DFT results

Formula & Space group & System & Method & Remark & Result & measured \\
\hline
TaNbRu3 & Cmmm & - & GGA-PBEsol & - & density of states within about 0.4 eV of the Fermi level 0.740 states/eV per atom; energy relative to the Cmcm order 0.321 meV/atom & - \\
EuPt & #63 & - & PET-OMat-S (machine-learned potential) & - & bulk modulus 66 GPa & - \\
TiCoCu & #129 & - & MACE-MPA-0 (machine-learned potential) & without LO-TO splitting & highest zone-center phonon frequency 254 cm-1 & - \\
TaMoC2 & P-6m2 & - & r²SCAN & - & density of states within about 0.2 eV of the Fermi level 0.504 states/eV per atom; mean Fermi velocity 3.751 10⁵ m/s & - \\
In2Al5GaTe4S4 & #8 & - & HSE06+D3 & - & volume 27.3 Å³/atom & - \\
InSbSe4 & P2/c & - & r²SCAN+D3(BJ) & doubtful: it includes the strain energy of another functional's geometry & energy relative to the P2/m order -13.50 meV/atom & - \\
La2Cr2C3 & #12 & fixed La2Mo2C3 cell & r²SCAN & - & density of states within about 0.2 eV of the Fermi level 0.812 states/eV per atom & - \\
PdPt2Si4 & #166 & - & MACE-MPA-0 (machine-learned potential) & - & shear modulus (Hill average) 37.12 GPa; Young's modulus (Hill average) 103.0 GPa; elastic constant C11 171.2 GPa; elastic constant C12 136.7 GPa; elastic constant C13 111.3 GPa; elastic constant C33 345.3 GPa & - \\
Pb4Bi4Se5Te5 & #6 & (001)-plane biaxial strain: +0.8% & GFN1-xTB (tight binding) & - & volume 28.2 Å³/atom & - \\
selenospinel CuRh2Se4 & - & - & r²SCAN & - & computed band gap 0.00 eV & band gap 0 eV (spinel, a metal, no gap) \\
CsRbOsO4 & #5 & - & r²SCAN & - & volume 26.8 Å³/atom & - \\
magnesium orthogermanate (Mg2GeO4) & #139 & under 16 GPa & vdW-DF-cx & - & volume 9.8 Å³/atom & Mg2GeO4 (Fd-3m) at ambient pressure: volume 10.01 Å³/atom (diffraction) \\
C16H4F10N4 & P-1 & at 1 GPa & HSE06+D3(BJ) & - & computed band gap 3.25 eV & - \\
AgAu2InSn2 & P-4m2 & - & TM & - & density of states within about 0.2 eV of the Fermi level 0.322 states/eV per atom & - \\
Ag2HgBr2I2 & #1 & - & r²SCAN-L & - & formation energy -0.50 eV/atom & - \\
magnesium sulfide (MgS) & #160 & - & PET-OMat-S (machine-learned potential) & - & volume 23.1 Å³/atom & MgS (Fm-3m): volume 17.61 Å³/atom (diffraction) \\